First-principles data

crystal & symmetry & case & expt. & method & remark & calculated Eg^dir [eV] \\
\hline
GaBAs2 & P-4m2 & +2% biaxial strain in the (001) plane & - & PBEsol0 & - & 1.922 \\
ScGaN₂ & P3m1 & +3% biaxial (0001) strain at constant perpendicular cell length & - & DFT-PBE & - & 1.589 \\
BaAlSiH & P3m1 & - & - & HSE06@PBE & - & 1.737 \\
wurtzite ZnS & - & (0001) in-plane biaxial strain of +3% & unstrained ZnS (2H, P63mc): band gap = 3.91 eV (2 K, gap at Gamma) & DFT-HSE06 & - & 3.314 \\
wurtzite BeO & P6₃mc & (0001) in-plane biaxial strain of -0.5% & unstrained BeO (P63mc): band gap = 10.6 eV & HSE06@PBE & - & 9.630 \\
altaite (PbTe) & - & (001) in-plane biaxial strain of +1% & unstrained PbTe (rocksalt, Fm-3m): smallest direct gap = 0.32 eV (300 K, direct) & PBEsol0 & - & 1.566 \\
K₃As & P6₃/mmc & - & - & DFT-PBEsol & doubtful: the gap is so narrow that the bands may be crossed or inverted & 0.222 \\
Zn₂STe & P3m1 & - & - & HSE06@PBE & - & 1.071 \\
GaBPSb & P3m1 & uniaxially strained by -1.5% along [0001] & - & DFT-PBEsol & - & 0.725 \\
RbI & Fm3̄m & keeping the KI lattice & unstrained RbI (Fm-3m): optical gap = 5.7 eV (lowest absorption peak) & DFT-PBE & - & 4.218 \\
AlGa₂P₂As & I4̄m2 & - & - & PBE+D3(BJ) & - & 1.501 \\
BeHgS2 & R3m & +3.6% uniaxial strain along [0001] & - & HSE06@PBE & - & 1.470 \\